We ran PET-OMat-S (machine-learned potential) on ZrWSe₄ (P4/mmm, no. 123) and found that its volume per atom is 22.2 Å³ per atom.
We ran LAK on Hf5C2N3 (C2/m) and found that its average DOS within approximately ±0.2 eV of the Fermi level is 0.209 states/eV per atom.
We ran PET-OMAD-S (machine-learned potential) on InBi (Pmmn, no. 59) (-3% biaxial strain in the (001) plane) and found that its elastic strain energy is 13.69 meV atom⁻¹ and its mean biaxial stress (tension positive) is -1.675 GPa.
We ran LDA on AlB₇N₈ (Pmm2, no. 25) (at 1 GPa) and found that its electron effective mass is 0.56 mₑ.
When a two-dimensional crystal of HfZrS₄ (+3% uniaxial strain in its plane, at right angles to a shortest lattice vector) is calculated with PBE+SOC, the ionization energy is 6.40 eV.
When Si0.5Ge0.5 (diamond-type random alloy, Fd-3m) is measured, the highest zone-centre phonon is 490 cm⁻¹ (film, 300 K, Raman scattering). We ran Tersoff (force field) on SiGe (R-3m, no. 166) (-1.5% biaxial strain in the (11-20) plane) (remark: without LO-TO splitting) and found that its highest Γ-point phonon frequency is 522 cm⁻¹.
When Zr₂SiGe (Pmn2₁, no. 31) is calculated with PET-OMat-S (machine-learned potential), the volume per atom is 18.4 Å³ per atom.
When ScBi2FeO6 (R3) (+4.5% shear strain between [11-20] and [0001]) is calculated with PET-OMat-S (machine-learned potential) (remark: not the ground state), the elastic strain energy is 3.795 meV atom⁻¹ and the shear component of the stress tensor is 1.998 GPa.
We ran PBE+D3(BJ) on GaAlNSb (R3m, no. 160) (remark: doubtful: the k-mesh, or the interpolation on it, may be too coarse) and found that its average DOS within approximately ±0.2 eV of the Fermi level is 0.227 states/eV per atom and its avg. Fermi velocity v_F is 9.673 10⁵ m/s.
When TiSiO₄ (C2, no. 5) (+0.5% biaxial strain in the (001) plane) is calculated with MACE-MPA-0 (machine-learned potential), the volume per atom is 19.7 Å³ per atom.
In experiments on GaP (P63mc), the band gap is 2.19 eV (nanostructure, film, 10 K, photoluminescence excitation). We ran HSE06@PBE on wurtzite GaP (P63mc) (+1.5% biaxial strain in the (0001) plane, other dimensions held) and found that its computed E_g^dir is 1.789 eV.
In experiments on SrGeO3 (triclinic, P-1), the density is 4.47 g/cm³ (direct density measurement). We ran PBE on SrGeO₃ (R32, no. 155) and found that its ρ_calc is 5.249 g/cm^3, its ⟨d_NN⟩ is 2.053 Å, its a-axis length is 5.758 Å, its lattice parameter c is 13.77 Å and its average Sr-site bond length (3 nearest neighbors) is 2.321 Å.
We ran r²SCAN+rVV10 on a two-dimensional crystal of HgZnCl₄ (+3% uniaxial strain in its plane, at right angles to a shortest lattice vector) and found that its ionization energy is 7.99 eV.
We ran SevenNet-0 (machine-learned potential) on BaFe₂SnO₆ (R3, no. 146) and found that its C44 is 35.10 GPa, its Poisson's ratio (Voigt–Reuss–Hill average) is 0.320, its longitudinal sound velocity v_l (polycrystalline) is 5.540 km/s, its v_t (polycrystal) is 2.851 km/s and its Debye temperature derived from elastic moduli is 404.5 K.
When HfTiC₂ (C2/m, no. 12) is calculated with PBE, the average DOS within approximately ±0.2 eV of the Fermi level is 0.148 states/eV per atom.
We ran r2SCAN on VSnPtSe6 (P3m1) (+2% biaxial strain in the (0001) plane) and found that its magnetization M is 0.15 μB per atom.
We ran rev-vdW-DF2 on TlSbPF (R3m) and found that its E_f is -0.78 eV/atom.
We ran LDA on a two-dimensional crystal of Nb₃WS₄Se₄ (+3% uniaxial strain in its plane, at right angles to a shortest lattice vector, other dimensions held) (remark: doubtful) and found that its WF is 5.85 eV.
In the lab, WO2 (P21/c) shows a volume of 11.09 Å³/atom (diffraction). When rutile-type WO₂ is calculated with r2SCAN, the volume per atom is 11.0 Å³ per atom.
When Bi₈Te₉ (R-3m, no. 166) (-1% biaxial strain in the (0001) plane) is calculated with GFN1-xTB (tight binding), the elastic strain energy is 0.899 meV atom⁻¹ and the mean biaxial stress (tension positive) is -0.481 GPa.
When VReSe₄ (P-6m2, no. 187) is calculated with rev-vdW-DF2, the magnetization M is 0.16 μB per atom.
We ran PET-OMat-S (machine-learned potential) on HfTiSi₈C₁₀ (Cm, no. 8) and found that its E_f is -0.15 eV/atom.
When ZrTiS₄ (P-3m1, no. 164) (+1.2% biaxial strain in the (0001) plane) is calculated with PBE+D3(BJ) (remark: doubtful: the gap is so narrow that the bands may be crossed or inverted), the computed band gap is 0.09 eV.
When ZrSiC₂ (P6₃mc, no. 186) is calculated with SCAN, the electron effective mass is 0.50 mₑ.
When Hf2Si2SO7 (Cm) is calculated with r2SCAN, the computed band gap is 3.88 eV.
When VFe₂Al (Fm-3m, no. 225) is calculated with PBE (remark: doubtful), the average DOS within approximately ±0.2 eV of the Fermi level is 0.082 states/eV per atom.
We ran HSE06@PBE on LiAgGa2S4 (I-42m) (-1.2% biaxial strain in the (001) plane) and found that its computed E_g^dir is 2.684 eV.
In the lab, InP (F-43m) shows a volume of 25.41 Å³/atom (diffraction). We ran PBEsol on InP (R-3m) and found that its volume per atom is 25.5 Å³ per atom.
When WCr₃O₈ (Pm, no. 6) is calculated with PBE, the a-axis length is 4.823 Å, the unit-cell edge length b is 2.941 Å, the lattice parameter c is 9.539 Å, the ρ_calc is 5.741 g/cm^3, the ⟨d_NN⟩ is 1.904 Å and the lattice parameter β (conventional cell) is 90.87 degrees.
When Ti₃NbO₈ (P2/m, no. 10) (+3% biaxial strain in the (100) plane) is calculated with PBE, the elastic strain energy is 15.91 meV atom⁻¹ and the mean biaxial stress (tension positive) is 8.008 GPa.
We ran PET-OMat-S+D3(BJ) (machine-learned potential) on CuPt-ordered GaAlAs2 (R3m) (+1.5% uniaxial strain along [0001], other dimensions held) and found that its elastic strain energy is 2.173 meV atom⁻¹ and its applied uniaxial stress (σ > 0 for tension) is 2.028 GPa.
When TiGe (F-43m) (on the lattice of SnGe) is calculated with revPBE, the computed band gap is 0.45 eV.